compound  space group  case  theory  remark  result  experiment
MgCO3  Pnma  (110) surface, 4.7 Å film  SevenNet-0 (machine-learned potential)  -  surface energy per unit area 0.53 J m-2  -
r-BN  R3m  freestanding sheet, 2-layer-thick film  PBE0@PBE  -  calculated direct gap Eg,dir 6.683 eV  BN (hexagonal (layered), P63/mmc): smallest direct gap = 6.42 eV (film, 300 K, photocurrent excitation spectroscopy)
FeB-type TiSi  -  -  GGA-PBE  doubtful: it includes the strain energy of another functional's geometry  formation energy per atom -0.77 eV/atom  formation enthalpy = -164.6 kJ/mol, or -0.853 eV/atom (298 K)
hcp Mg  P6₃/mmc  point defect Nᵢ[0], 36-atom cell, chemical potentials of the pure elements  PET-MAD-S 1.6 (machine-learned potential)  -  ΔEf -1.52 eV  -
diamond cubic Si (110) surface  -  3.8 Å thick hydrogen-passivated film  GGA-PBEsol  -  distance between the slab's top and bottom atomic planes, not counting H 1.894 Å; smallest separation between two non-hydrogen atoms 2.343 Å  -
GeIn₂Te₄  R-3m  -  LDA (VWN)  -  calculated bandgap 0.00 eV  -
PbSi2C3  Imm2  (100) surface, 4.9 Å film  GGA-PBE  -  surface energy per unit area 1.79 J m-2  -
CsTlSnF6  P3m1  -  GGA-PBE  -  ρ 4.860 g/cc; mean nearest-neighbor separation 2.212 Å; unit cell dimension a 6.340 Å; c 5.595 Å; avg. distance from Tl to its 12 NNs 3.227 Å; avg. distance from Cs to its 12 NNs 3.386 Å  -